{"formula": "strontium nitride", "sg": "C2/m, monoclinic", "case": "+1.5% uniaxial deformation along [100]", "xc": "DFT-r2SCAN", "mean atomic volume [Å³/atom]": 21.5}
{"formula": "Zr3TiC2Sn2", "sg": "P3m1", "case": "+3.6% uniaxial strain along [11-20]", "xc": "DFT-HSE06", "mean atomic volume [Å³/atom]": 17.4}
{"formula": "Ni3Pt2Fe2", "sg": "Cmmm, orthorhombic", "xc": "MACE-MPA-0 (machine-learned potential)", "mean atomic volume [Å³/atom]": 12.9}
{"formula": "ordered Cd0.2Hg0.8S0.4Se0.6", "sg": "Imm2, orthorhombic", "xc": "DFT-PBEsol", "mean atomic volume [Å³/atom]": 27.4}
{"formula": "silver thiophosphate", "sg": "Pmn21, orthorhombic", "case": "-3.6% uniaxial deformation along [010]", "xc": "PET-OMat-S+D3(BJ) (machine-learned potential)", "mean atomic volume [Å³/atom]": 20.5, "lab value": "unstrained Ag3PS4 (Pmn21): volume = 21.32 Å³/atom (diffraction)"}
{"formula": "Ag2ScAlO4", "sg": "P2/m", "xc": "DFT-PBEsol", "mean atomic volume [Å³/atom]": 12.2}
{"formula": "ordered In0.8Al0.2As0.4Sb0.6", "sg": "Imm2, orthorhombic", "xc": "PET-MAD-S 1.6 (machine-learned potential)", "mean atomic volume [Å³/atom]": 31.0}
{"formula": "Li5HF4", "sg": "R-3m, rhombohedral", "case": "under biaxial strain of +3% in the (0001) plane", "xc": "DFT (LDA)", "mean atomic volume [Å³/atom]": 8.0}
{"formula": "NiZrSi", "sg": "P-62m, hexagonal", "xc": "SG4", "mean atomic volume [Å³/atom]": 14.6}
{"formula": "BiCdAsO5", "sg": "P-1, triclinic", "case": "under biaxial strain of -3% in the (001) plane", "xc": "MACE-MPA-0 (machine-learned potential)", "mean atomic volume [Å³/atom]": 14.8}
{"formula": "AgS2TaO7", "sg": "Cmcm, orthorhombic", "xc": "rev-vdW-DF2", "mean atomic volume [Å³/atom]": 13.8}
{"formula": "ScIn2YN4", "sg": "Pmm2", "xc": "SOGGA", "mean atomic volume [Å³/atom]": 15.6}
{"formula": "Ge4SeTe3", "sg": "Cm", "xc": "PET-MAD-S 1.6 (machine-learned potential)", "mean atomic volume [Å³/atom]": 27.0}
{"formula": "Ga3InN3Sb", "sg": "Cm, monoclinic", "xc": "DFT-PBEsol", "mean atomic volume [Å³/atom]": 18.5}
{"formula": "VSi", "sg": "Fm-3m, cubic", "xc": "PET-OMat-S (machine-learned potential)", "mean atomic volume [Å³/atom]": 14.6}
{"formula": "Zr3Pd2NiAl3", "sg": "P-62m", "case": "-0.5% uniaxial strain along [11-20]", "xc": "SevenNet-0 (machine-learned potential)", "remark": "doubtful: it relaxed to a cell whose proportions differ from the given one's by over 8%", "mean atomic volume [Å³/atom]": 17.4}
{"formula": "Au7Co", "sg": "Fm-3m, cubic", "xc": "DFT-HSE06", "remark": "not the ground state", "mean atomic volume [Å³/atom]": 17.1}
{"formula": "IrPdNi4Ge4Si2", "sg": "I4mm", "case": "+0.8% biaxial strain in the (100) plane", "xc": "DFT-PBEsol", "mean atomic volume [Å³/atom]": 13.7}
{"formula": "CrNb6", "sg": "C2/m, monoclinic", "xc": "PET-MAD-S 1.6 (machine-learned potential)", "mean atomic volume [Å³/atom]": 17.2}
{"formula": "NiPdCoFe", "sg": "P2/m, monoclinic", "case": "under biaxial strain of -0.5% in the (001) plane", "xc": "DFT-PBEsol", "mean atomic volume [Å³/atom]": 11.8}
{"formula": "Sn2MgO3", "sg": "C2/m, monoclinic", "xc": "HSE06+D3", "mean atomic volume [Å³/atom]": 16.8}
{"formula": "lead(II) oxide", "sg": "F-43m, cubic", "xc": "optB88-vdW", "mean atomic volume [Å³/atom]": 23.0, "lab value": "PbO (P4/nmm): volume = 19.84 Å³/atom (diffraction)"}
{"formula": "PdCoLaSb2", "sg": "P4/nmm, tetragonal", "xc": "DFT-PBEsol", "mean atomic volume [Å³/atom]": 20.4}
{"formula": "MnLaSiN", "sg": "P4/nmm, tetragonal", "case": "-3.6% uniaxial deformation along [001]", "xc": "DFT-r2SCAN", "remark": "doubtful", "mean atomic volume [Å³/atom]": 15.8}